Task: estimate the r²SCAN+SOC result for Sn2PbSi (I-42d, #122).
Answer: mean atomic volume 32.2 Å^3/atom

Q: What does DFT (PBEsol) give for Fe7Ni (R-3m, #166) (remark: without LO-TO splitting)?
A: The highest optical phonon frequency at Γ is 288 cm^-1.

Task: estimate the hybrid DFT (HSE06) result for MgCuP (F-43m, #216).
Answer: electron effective mass m* 0.38 m_e

Q: What does DFT (r2SCAN) give for AlSiP (P3m1)?
A: The mean atomic volume is 20.5 Å^3/atom.

In the lab, unstrained MgTe (P63mc) shows a volume of 33.00 Å³/atom (diffraction).
Task: estimate the hybrid DFT (HSE06) result for wurtzite MgTe (+1.5% biaxial strain in the (0001) plane).
Answer: mean atomic volume 34.3 Å^3/atom

When unstrained Ag2ZnSiO4 (Pc) is measured, the volume is 12.98 Å³/atom (diffraction).
Q: What does PET-MAD-S 1.6 (machine-learned potential) give for Ag2ZnSiO4 (Pc, #7) (+1.5% biaxial strain in the (001) plane)?
A: The mean atomic volume is 13.1 Å^3/atom.

Q: What does BEEF-vdW give for YRuSi (P-6m2, #187)?
A: The E_f is -0.62 eV/atom.

Q: What does r²SCAN+rVV10 give for CrGa2Se4 (P-3m1, #164) (on the lattice of CrGa2S4) (remark: without LO-TO splitting)?
A: The highest optical phonon frequency at Γ is 314 cm^-1.

Q: What does r²SCAN+SOC give for ScZrSi4 (F-43m, #216)?
A: The mean atomic volume is 15.2 Å^3/atom.

Experiment gives BaMoO4 (scheelite, I41/a) an optical gap of 4.47 eV (powder, ball-milled 30 min at 850 rpm, crystallite size 27 nm, UV-Vis absorption).
Task: estimate the hybrid DFT (HSE06) result for BaMoO4 (I4_1/amd, #141).
Answer: calculated bandgap 5.37 eV

Q: What does DFT (PBEsol) give for KLiO (Cmce) (+1.5% shear strain between [100] and [010]) (remark: doubtful: the cell may not be fully relaxed)?
A: The energy difference ΔE with respect to the unstrained lattice is -0.005 meV/atom and the shear stress σ_s is 0.045 GPa.

Q: What does DFT (PBEsol) give for KTlSr2Br6 (R3, #146)?
A: The minimum optical phonon frequency ω_min at the Γ point (imaginary modes negative) is 35.51 cm^-1, the mean electronic dielectric constant ε_∞ is 3.142, the orientationally averaged refractive index in the long-wavelength limit is 1.772 and the extraordinary minus ordinary refractive index is -0.025.